[r2SCAN0] B1 CaSe (remark: without LO-TO splitting): top zone-centre optical mode = 183 cm⁻¹; vs observed: highest zone-centre phonon = 168 cm⁻¹ (single crystal, infrared reflection)
[RPA] antifluorite Rb₂S, on the r2SCAN+rVV10 structure: formation enthalpy = -1.24 eV per atom; vs observed: formation enthalpy = -362 kJ/mol (298 K, thermochemical tables)
[BLYP] rhombohedral Sb₂Te₃ [R-3m, No. 166] (remark: it relaxed far from the starting structure; from a calculation that gave no moduli): elastic tensor component C11 = 32.8 GPa, elastic tensor component C12 = 6.7 GPa, elastic tensor component C13 = 0.0 GPa, elastic tensor component C33 = 0.4 GPa, elastic tensor component C44 = 0.2 GPa, elastic tensor component C66 = 13.0 GPa
[HSE06+D3] rock salt LiCl: elastic tensor component C33 = 73.6 GPa, elastic tensor component C44 = 30.2 GPa, elastic tensor component C66 = 30.2 GPa; vs observed: C44 = 25 GPa (cubic, 298 K)